When NbRu2Al (Fm-3m) at ambient pressure is measured, the volume is 14.43 Å³/atom (diffraction). NbRu2Al (Fm-3m) (at 9 GPa) was studied in PBEsol, where its volume per atom equals 13.9 Å^3/atom.
Experiment gives PdTe2 (P-3m1) at ambient pressure a volume of 23.90 Å³/atom (113 K, diffraction). Within PBE, PdTe2 (palladium ditelluride) (No. 164) (under 1 GPa pressure) is found to have a volume per atom of 24.7 Å^3/atom.
Experimentally, NbC (Fm-3m) has a volume of 11.16 Å³/atom (diffraction). Within PET-OMat-S (machine-learned potential), B1 columbium carbide is found to have a volume per atom of 11.4 Å^3/atom.
When TiC (Fm-3m) at ambient pressure is measured, the volume is 10.13 Å³/atom (diffraction). rock-salt TiC (Fm-3m) (at 6 GPa) was studied in GFN1-xTB (tight binding), where its volume per atom equals 9.6 Å^3/atom.
In experiments on NbN (P-6m2), the volume is 10.44 Å³/atom (diffraction). Within optB88-vdW, WC-type NbN (P-6m2) is found to have a volume per atom of 11.1 Å^3/atom.
A15 Ta3Si (No. 223) was studied in PBE+rVV10L, where its volume per atom equals 16.7 Å^3/atom.
Within LDA, PbSe2 (lead diselenide) (No. 136) is found to have a volume per atom of 30.1 Å^3/atom.
In experiments on unstrained AlN (P63mc), the volume is 10.43 Å³/atom (diffraction). Within PBE+D4, AlN (aluminium nitride) ((10-10) in-plane biaxial strain of +0.5%) is found to have a volume per atom of 10.5 Å^3/atom.
AlBP2 (No. 156) was studied in PBE, where its volume per atom equals 16.2 Å^3/atom.
Measurements on SrSe (Fm-3m) find a volume of 30.23 Å³/atom (diffraction). Within PET-OMAD-S (machine-learned potential), NaCl-type strontium monoselenide is found to have a volume per atom of 29.7 Å^3/atom.
Within PBEsol, ordered K0.5Na0.5F (No. 123) is found to have a volume per atom of 16.1 Å^3/atom.
Within PET-OMat-S (machine-learned potential), TiSiO4 (I-4m2) (+1.2% uniaxial strain along [110]) is found to have a volume per atom of 10.4 Å^3/atom.
In experiments on ScCuO2 (R-3m), the volume is 12.75 Å³/atom (diffraction). Within PBEsol, rhombohedral ScCuO2 is found to have a volume per atom of 12.6 Å^3/atom.
When unstrained Sr2TiO4 (I4/mmm) is measured, the volume is 13.58 Å³/atom (diffraction). Within rigid-ion Morse (force field), K2NiF4-type distrontium titanate (ε_[001] = -1.5%, uniaxial) is found to have a volume per atom of 13.8 Å^3/atom.
As measured, K3Sb (Fm-3m) has a volume of 38.29 Å³/atom (diffraction). Within MS2, cubic tripotassium antimonide is found to have a volume per atom of 37.7 Å^3/atom.
Experiment gives Nb (Im-3m) a volume of 18.56 Å³/atom (diffraction). Nb (columbium) was studied in PBEsol, where its volume per atom equals 17.4 Å^3/atom.
Experiment gives TiB2 (P6/mmm) at ambient pressure a volume of 8.59 Å³/atom (diffraction). Within PET-OMat-S (machine-learned potential), AlB2-type titanium diboride (under 1.5 GPa pressure) is found to have a volume per atom of 8.5 Å^3/atom.
Experiment gives SnO2 (P42/mnm) a volume of 11.97 Å³/atom (diffraction). tetragonal rutile tin(IV) oxide (Pnnm before geometry optimization) was studied in rigid-ion Morse (force field), where its volume per atom equals 12.0 Å^3/atom.
B20 TcSi was studied in PET-OMAD-S (machine-learned potential), where its volume per atom equals 13.2 Å^3/atom.
Measurements on Si (Fd-3m) at ambient pressure find a volume of 20.02 Å³/atom (300 K, diffraction). Si (elemental silicon) (under 4.5 GPa pressure) was studied in PET-MAD-S 1.6 (machine-learned potential), where its volume per atom equals 19.3 Å^3/atom.
ordered Mg0.75Zn0.25O (No. 139) ((001) in-plane biaxial strain of +1.2%) was studied in rigid-ion Morse (force field), where its volume per atom equals 9.6 Å^3/atom.
In experiments on MgTl (Pm-3m), the volume is 23.88 Å³/atom (diffraction). CsCl-type MgTl was studied in PBE, where its volume per atom equals 26.0 Å^3/atom.
ordered In0.5Al0.5P (No. 156) was studied in rSCAN, where its volume per atom equals 22.9 Å^3/atom.
When KYS2 (R-3m) is measured, the volume is 25.54 Å³/atom (293 K, diffraction). KYS2 (No. 166) was studied in PBEsol, where its volume per atom equals 25.1 Å^3/atom.
In experiments on ZnS (F-43m), the volume is 19.78 Å³/atom (diffraction). sphalerite (zinc monosulfide) was studied in PBE, where its volume per atom equals 20.1 Å^3/atom.
As measured, LuPO4 (I41/amd) has a volume of 11.44 Å³/atom (298 K, diffraction). zircon-type lutetium(III) phosphate was studied in AM05, where its volume per atom equals 11.5 Å^3/atom.
Within r²SCAN, MAX-phase Ti2CGe (ε_[0001] = +0.75%, uniaxial) is found to have a volume per atom of 13.3 Å^3/atom.
ZrTi2TaN4 (No. 99) was studied in MACE-MPA-0 (machine-learned potential), where its volume per atom equals 10.7 Å^3/atom.
Within PBE, Ni3Si (trinickel silicide) (No. 221) is found to have a volume per atom of 10.8 Å^3/atom.
Experimentally, CdSe (P63mc) has a volume of 28.05 Å³/atom (diffraction). Within SCAN, cubic cadmium(II) selenide (No. 216) is found to have a volume per atom of 28.7 Å^3/atom.
Within PBEsol, TaWMo2 (F-43m) is found to have a volume per atom of 15.9 Å^3/atom.
BeZnSeTe (No. 160) ((0001) in-plane biaxial strain of -1%) was studied in LDA, where its volume per atom equals 21.1 Å^3/atom.